{"formula": "W2SeTe3", "sg": "C2/m", "xc": "r2SCAN+rVV10", "remark": "doubtful: it includes the strain energy of another functional's geometry", "energy relative to the Imm2 ordering with 36% unlike pairs [meV atom⁻¹]": -1.653}
{"formula": "SnCu₄As₄", "sg": "#215", "xc": "r2SCAN", "cell volume per atom [Å³/atom]": 20}
{"formula": "ZrTiSe4", "sg": "I-4m2", "case": "+4.5% biaxial strain in the (001) plane", "experimental value": "unstrained ZrTiSe4 (P2/m): volume = 23.13 Å³/atom (diffraction)", "xc": "GFN1-xTB (tight binding)", "cell volume per atom [Å³/atom]": 25}
{"formula": "chalcopyrite GaAgTe₂", "experimental value": "volume = 29.51 Å³/atom (diffraction)", "xc": "vdW-DF2", "cell volume per atom [Å³/atom]": 36}